First-principles data

[LDA] Sr2ZnO2I2 (C2/m, No. 12): calculated direct band gap = 3.146 eV
[WC] Ga4SeSTe4 (P1, No. 1) (remark: doubtful: it includes the strain energy of another functional's geometry): alloy formation enthalpy from the Cc parent compounds Ga2SeTe2 and Ga2STe2 = 0.554 meV per atom
[r²SCAN] In3Al2P2Sb3 (R3m, No. 160) (remark: without LO-TO splitting): highest optical phonon frequency at Γ = 344 1/cm
[r²SCAN] galena (lead sulfide) (Fm-3m, No. 225), +0.5% uniaxial strain parallel to [110]: average volume per atom = 26.7 Å³ per atom [lab value: unstrained PbS (Fm-3m): volume 25.91 Å³/atom (150 K, diffraction)]
[rMS-RPBEl] NbAu2 intermetallic (P6/mmm, No. 191): calculated energy band gap = 0.00 eV
[HSE06] magnesium rhodium boride (MgRh2B2) (I4/mmm, No. 139), lattice fixed to that of MgCo2B2: calculated energy band gap = 0.00 eV
[PET-OMat-S (machine-learned potential)] ScTiMn4 (F-43m), -3% biaxial strain in the (111) plane: lowest ω_opt(Γ) (< 0 if imaginary) = 170.1 1/cm
[GGA-PBEsol] lithium sulfide (LiS8) (C2, No. 5): density of states within about 0.2 eV of the Fermi energy = 0.249 states/eV per atom